Computed values

ilmenite-type MgGeO3 in R-3, at 600 K
functional: DFT-r2SCAN
κL,a: 8.3 W/(m·K)
κL along b: 8.3 W/(m·K)
κL along c: 6.6 W/(m·K)

tetragonal TlSe in I4/mcm, at 300 K
functional: r²SCAN+rVV10
κL,a: 0.37 W/(m·K)
κL along b: 0.37 W/(m·K)
κL along c: 0.96 W/(m·K)
lab value: thermal conductivity = 0.5 W/(m K) (300 K), thermal conductivity = 0.62 W/(m K) (295 K, less the electrons' part, lattice part)

Sr3BiO3Cl3 in Pnma, #62, at 300 K
functional: DFT-r2SCAN
κL,a: 1.2 W/(m·K)
κL along b: 1.3 W/(m·K)
κL along c: 0.65 W/(m·K)

CdSe in R3m, #160, at 300 K
functional: r²SCAN+rVV10
lattice thermal conductivity (kL): 5.2 W/(m·K)
isotopically pure lattice thermal conductivity: 5.3 W/(m·K)
κph with boundary scattering for 100 nm grains: 2.8 W/(m·K)
phonon thermal diffusivity Dph: 3.7 mm²/s
constant-volume volumetric heat capacity ρc_v: 1.41 MJ/(m³ K)
heat-capacity-weighted anharmonic linewidth (% of frequency): 2.6
lab value: CdSe (hexagonal, P63mc): thermal conductivity = 9 W/(m K)

Zn2SnGeAs4 in I-4, #82, at 300 K
functional: DFT-r2SCAN
κL,a: 16 W/(m·K)
κL along b: 16 W/(m·K)
κL along c: 16 W/(m·K)

ordered Sr0.75Ca0.25S in Cmmm, #65, at 300 K
functional: r²SCAN+rVV10
lattice thermal conductivity (kL): 8.9 W/(m·K)
isotopically pure lattice thermal conductivity: 9.0 W/(m·K)
κph with boundary scattering for 100 nm grains: 4.8 W/(m·K)
phonon thermal diffusivity Dph: 5.9 mm²/s
constant-volume volumetric heat capacity ρc_v: 1.49 MJ/(m³ K)
heat-capacity-weighted anharmonic linewidth (% of frequency): 0.98

GaSbO4 in Cmmm, #65, at 300 K
functional: DFT-r2SCAN
κL,a: 37 W/(m·K)
κL along b: 19 W/(m·K)
κL along c: 44 W/(m·K)

In2AsP in P-4m2, at 600 K
functional: r²SCAN+rVV10
κL,a: 14 W/(m·K)
κL along b: 14 W/(m·K)
κL along c: 13 W/(m·K)

NaMnAs in P4/nmm, #129, at 600 K
functional: DFT-r2SCAN
κL,a: 2.5 W/(m·K)
κL along b: 2.5 W/(m·K)
κL along c: 1.2 W/(m·K)

MnGa2AlS6 in C2/c, #15, at 300 K
functional: DFT-r2SCAN
κL,a: 4.3 W/(m·K)
κL along b: 4.6 W/(m·K)
κL along c: 5.1 W/(m·K)

CoAl4B2O10 in P2_1/c, #14, at 300 K
functional: r²SCAN+U
lattice thermal conductivity (kL): 12 W/(m·K)
isotopically pure lattice thermal conductivity: 12 W/(m·K)
κph with boundary scattering for 100 nm grains: 7.7 W/(m·K)
phonon thermal diffusivity Dph: 4.1 mm²/s
constant-volume volumetric heat capacity ρc_v: 2.98 MJ/(m³ K)
heat-capacity-weighted anharmonic linewidth (% of frequency): 0.99

ScCrS3 in R-3, #148, at 600 K
functional: DFT-r2SCAN
lattice thermal conductivity (kL): 4.6 W/(m·K)
isotopically pure lattice thermal conductivity: 4.6 W/(m·K)
κph with boundary scattering for 100 nm grains: 3.4 W/(m·K)
phonon thermal diffusivity Dph: 2.2 mm²/s
constant-volume volumetric heat capacity ρc_v: 2.11 MJ/(m³ K)
heat-capacity-weighted anharmonic linewidth (% of frequency): 2.0

Ag2GaBS4 in I-4, #82, at 300 K
functional: DFT-r2SCAN
lattice thermal conductivity (kL): 0.95 W/(m·K)
isotopically pure lattice thermal conductivity: 0.96 W/(m·K)
κph with boundary scattering for 100 nm grains: 0.83 W/(m·K)
phonon thermal diffusivity Dph: 0.50 mm²/s
constant-volume volumetric heat capacity ρc_v: 1.89 MJ/(m³ K)
heat-capacity-weighted anharmonic linewidth (% of frequency): 3.6

CaCoOS in P6_3mc, #186, at 600 K
functional: DFT-r2SCAN
lattice thermal conductivity (kL): 4.2 W/(m·K)
isotopically pure lattice thermal conductivity: 4.2 W/(m·K)
κph with boundary scattering for 100 nm grains: 3.3 W/(m·K)
phonon thermal diffusivity Dph: 1.8 mm²/s
constant-volume volumetric heat capacity ρc_v: 2.39 MJ/(m³ K)
heat-capacity-weighted anharmonic linewidth (% of frequency): 3.1

ErSF in P4/nmm, #129, at 300 K
functional: DFT-r2SCAN
κL,a: 5.4 W/(m·K)
κL along b: 5.4 W/(m·K)
κL along c: 4.2 W/(m·K)

YScO2S in P4mm, #99, at 600 K
functional: DFT-r2SCAN
κL,a: 7.7 W/(m·K)
κL along b: 7.7 W/(m·K)
κL along c: 4.8 W/(m·K)

CaTiTeO6 in P312, #149, at 600 K
functional: DFT-r2SCAN
κL,a: 4.2 W/(m·K)
κL along b: 4.2 W/(m·K)
κL along c: 2.3 W/(m·K)

GaSiSe in R-3m, at 600 K
functional: r²SCAN+rVV10
κL,a: 16 W/(m·K)
κL along b: 16 W/(m·K)
κL along c: 1.2 W/(m·K)

SrCa2WO6 in R3, #146, at 600 K
functional: DFT-r2SCAN
lattice thermal conductivity (kL): 2.0 W/(m·K)
isotopically pure lattice thermal conductivity: 2.0 W/(m·K)
κph with boundary scattering for 100 nm grains: 1.7 W/(m·K)
phonon thermal diffusivity Dph: 0.75 mm²/s
constant-volume volumetric heat capacity ρc_v: 2.73 MJ/(m³ K)
heat-capacity-weighted anharmonic linewidth (% of frequency): 6.5

La2SeSF2 in P4mm, #99, at 600 K
functional: DFT-r2SCAN
κL,a: 1.8 W/(m·K)
κL along b: 1.8 W/(m·K)
κL along c: 1.6 W/(m·K)

Eu2FeH6 in Fm-3m, #225, at 300 K
functional: DFT-r2SCAN
lattice thermal conductivity (kL): 13 W/(m·K)
isotopically pure lattice thermal conductivity: 13 W/(m·K)
κph with boundary scattering for 100 nm grains: 6.3 W/(m·K)
phonon thermal diffusivity Dph: 7.0 mm²/s
constant-volume volumetric heat capacity ρc_v: 1.83 MJ/(m³ K)
heat-capacity-weighted anharmonic linewidth (% of frequency): 2.3

LaBi3S6 in P2_1/m, #11, at 300 K
functional: r²SCAN+rVV10
κL,a: 1.1 W/(m·K)
κL along b: 2.5 W/(m·K)
κL along c: 0.83 W/(m·K)

BeI2 in I4_1/acd, #142, at 300 K
functional: r²SCAN+rVV10
lattice thermal conductivity (kL): 0.73 W/(m·K)
isotopically pure lattice thermal conductivity: 0.73 W/(m·K)
κph with boundary scattering for 100 nm grains: 0.59 W/(m·K)
phonon thermal diffusivity Dph: 0.65 mm²/s
constant-volume volumetric heat capacity ρc_v: 1.12 MJ/(m³ K)
heat-capacity-weighted anharmonic linewidth (% of frequency): 1.5

SrCaMnGaO5 in C2, #5, at 600 K
functional: r²SCAN+U
κL,a: 2.0 W/(m·K)
κL along b: 2.4 W/(m·K)
κL along c: 2.2 W/(m·K)